Simulation summary

wurtz-stannite Cu₂HgSiS₄
functional: r2SCAN
formation enthalpy: -0.49 eV/atom

TaIBr₄ (P1̄, #2)
functional: r2SCAN
mass density: 4.82 g/cm³
energy above the convex hull of competing phases: 4 meV atom⁻¹
E_coh per atom: 3.38 eV/atom

gadolinium telluride Gd₅Te₇ (P1̄, #2), temperature: 300
functional: r2SCAN
remark: without scattering by electrons or spins; metallic, and in good metals electrons carry most of the heat; the lattice part leaves out scattering by electrons, so may be too high
max. principal κL (300 K, BTE, r2SCAN): 2.91 W/(m·K)
directionally averaged lattice thermal conductivity κl at 300 K for a monoisotopic composition (Peierls–Boltzmann equation, r2SCAN): 2.47 W/(m·K)
BTE-calculated LTC along the a axis at 300 K using r2SCAN: 2.49 W/(m·K)
BTE-calculated b-direction phonon thermal conductivity κph at 300 K in r2SCAN: 2.03 W/(m·K)
lattice thermal conductivity κL in the c direction at 300 K from the phonon BTE with the r2SCAN functional: 2.85 W/(m·K)

La3Co2Sn7 (Cmmm), gap: HSE06, wavelength: 193, period: 100, width: 30, height: 150
functional: an index that was given by hand
remark: with an index that was given by hand
wire-grid extinction ratio (ER) at λ = 193 nm: 8.5 dB
transmission of the wire grid at 193 nm: 27 %
Re(ñ) of the film at 193 nm: 0.71
extinction coefficient k of the film at 193 nm: 2.12

LaB2C2 (P4/mbm)
functional: r2SCAN
magnetization M: 0.00 Bohr magnetons per atom

BiSb₃Te₆ (R3m, #160)
functional: r2SCAN+rVV10
shear modulus of elasticity: 20 GPa
Young modulus: 49 GPa
experiment: BiSb3Te6 (alloy, R-3m): shear modulus 20 GPa (ultrasonic pulse-echo); Bi0.5Sb1.5Te3 (alloy, R-3m): Young's modulus 44 GPa (polycrystal, zone melted, normal to growth direction, PEM)

CuGeAsTe (Pmn2₁, #31)
functional: HSE06
cell volume per atom: 24.5 A^3/atom

zinc beryllium oxide Zn₃BeO₄ (I4̄2m, #121)
functional: PBEsol, with the gap widened to HSE06's
high-frequency dielectric constant with the band gap corrected to the HSE06 value: 3.7
total (electronic + ionic) dielectric constant with the gap shifted to that of HSE06: 8.9

antiperovskite La₃InO, spin-orbit: if heavy
functional: linear response in r2SCAN
λ: 0.32

D019 Ni₃In
functional: r2SCAN+DMFT at 600 K with a fixed double counting
remark: with mostly assumed scattering
paramagnetic-state electron thermal conductivity at 600 K from dynamical mean-field theory: 35.9 W/(m·K)

LaAsP (P21/c)
functional: r2SCAN+rVV10
mass density: 5.66 g/cm³
energy above the convex hull of competing phases: 15 meV atom⁻¹
E_coh per atom: 4.87 eV/atom

gadolinium titanate pyrochlore
functional: r2SCAN
mass density: 6.58 g/cm³
energy above the convex hull of competing phases: -7 meV atom⁻¹
E_coh per atom: 6.97 eV/atom
experiment: density 6660 kg/m³, or 6.66 g/cm³

RhBO₃ (R3̄c, #167)
functional: PBE0
high-frequency dielectric constant ε∞: 5.17
lowest Γ-point optical vibrational wavenumber: 287 cm⁻¹
highest optical phonon frequency for q → 0 including the nonanalytic term: 1386 cm⁻¹

Ba2Sn (Pnma)
functional: r2SCAN
mass density: 4.90 g/cm³
energy above the convex hull of competing phases: -64 meV atom⁻¹
E_coh per atom: 3.21 eV/atom

gold thallium telluride Au₃Tl₂Te₂ (I2₁3, #199)
functional: G0W0@r2SCAN
G0W0 electron lifetime at 2 eV: 6.1 fs
G₀W₀ IMFP for 2 eV electrons: 2.2 nm
G₀W₀ IMFP for 5 eV electrons: 1.21 nm
τh at 2 eV (G₀W₀): 21.2 fs
inelastic mean free path (IMFP) of 2 eV holes from G₀W₀: 5.8 nm

Al₂SiTe (I4̄2d, #122)
functional: AMSET without the carriers' screening of phonons (r2SCAN's bands fitted to HSE06's, with spin-orbit coupling)
AMSET electron drift mobility at T = 600 K: 77 cm2/V·s
maximum n-type power factor at 600 K (AMSET): 28.6 μW/(cm K²)
S (AMSET, ne = 10¹⁹ cm⁻³, T = 600 K): -382 μV/K
ZT at optimal n-type doping (T = 600 K, assumed κL): 0.98
second-best-axis μn at 600 K computed with AMSET: 89 cm2/V·s
Fröhlich scattering rate for electrons in the pristine material at 600 K: 45.4 per ps